DFT results

In experiments on Sr3GeO (Pnma), the volume is 25.73 Å³/atom (diffraction). At the OFR2 level, Sr3GeO (space group Imma) shows a volume per atom of 25 Å^3/atom.
In experiments on TlInTe2 (I4/mcm) at ambient pressure, the volume is 32.38 Å³/atom (diffraction). According to HSE06 hybrid DFT, tetragonal thallium indium ditelluride (P = 1.5 GPa) has a volume per atom of 32 Å^3/atom.
According to HSE06 hybrid DFT, AlHfSr2O6 (space group Fm-3m, cubic) has a volume per atom of 12 Å^3/atom.
According to vdW-DF3-opt2, Sn2CdBa3O8 (space group Pm, monoclinic) has a volume per atom of 16 Å^3/atom.
At the GGA-PBEsol level, SrZnSn3 (space group I4mm) shows a volume per atom of 27 Å^3/atom.
Experiment gives SiC (R3m) a volume of 10.33 Å³/atom (diffraction). At the PBEsol+D3 level, SiC (space group Cmmm) shows a volume per atom of 15 Å^3/atom.
At the HISS level, Cu2ZnPbSe4 (space group I-4) (at 4 GPa) shows a volume per atom of 22 Å^3/atom.
According to rSCAN, titanium orthosilicate (space group I-4, tetragonal) has a volume per atom of 20 Å^3/atom.
At the rMS-RPBEl level, GaInSrSe4 (space group I222, orthorhombic) shows a volume per atom of 30 Å^3/atom.
At the GGA-PBEsol level, Li6S2Se (space group I4/mmm) (-0.75% biaxial strain in the (001) plane) shows a volume per atom of 16 Å^3/atom.
According to r2SCAN+rVV10, Cu7Ag (space group P4/mmm, tetragonal) has a volume per atom of 12 Å^3/atom.
According to PET-OMAD-S+D3(BJ) (machine-learned potential), GaZnAgTe3 (space group P1, triclinic) has a volume per atom of 28 Å^3/atom.
At the vdW-DF3-opt2 level, GeSi5 (space group I-4m2, tetragonal) (P = 1 GPa) shows a volume per atom of 20 Å^3/atom.
As measured, WSnO4 (Pnna) has a volume of 13.65 Å³/atom (diffraction). According to r2SCAN meta-GGA, WSnO4 (space group Pnna) has a volume per atom of 14 Å^3/atom.
Experiment gives unstrained Pt3Zr (Pm-3m) a volume of 15.88 Å³/atom (diffraction). At the MS-B86bl level, L12 Pt3Zr ((001) biaxial strain, ε = +0.75%) shows a volume per atom of 16 Å^3/atom.
At the r2SCAN-L level, ZnCs2Cl2Br2 (space group I4/mmm, tetragonal) shows a volume per atom of 33 Å^3/atom.
At the rVV10 level, SnB2O3F2 (space group P31m, trigonal) shows a volume per atom of 11 Å^3/atom.
At the PET-OMAD-S+D3(BJ) (machine-learned potential) level, Al2Se2ClBr (space group Cm) (remark: doubtful: it relaxed to a cell whose proportions differ from the given one's by over 8%) shows a volume per atom of 24 Å^3/atom.
According to r2SCAN meta-GGA, Ga2Ag2STe3 (space group C2, monoclinic) (P = 1.5 GPa) has a volume per atom of 27 Å^3/atom.
At the GGA-PBEsol level, PdNiV4 (space group Cmmm, orthorhombic) ((001) biaxial strain, ε = +3%) shows a volume per atom of 13 Å^3/atom.
At the r2SCAN meta-GGA level, GaAlZn4Y6 (space group C2/m, monoclinic) shows a volume per atom of 23 Å^3/atom.
Measurements on BaN2 (C2/c) find a volume of 18.37 Å³/atom (295 K, diffraction). At the PET-OMAD-S (machine-learned potential) level, barium pernitride (space group I4/mmm, tetragonal) shows a volume per atom of 18 Å^3/atom.
At the r2SCAN+rVV10 level, HfSeH2 (space group R-3m) shows a volume per atom of 13 Å^3/atom.
According to PET-OMat-S (machine-learned potential), Al3NAs2 (space group I-4m2, tetragonal) (under uniaxial strain of -0.75% in the [110] direction) has a volume per atom of 18 Å^3/atom.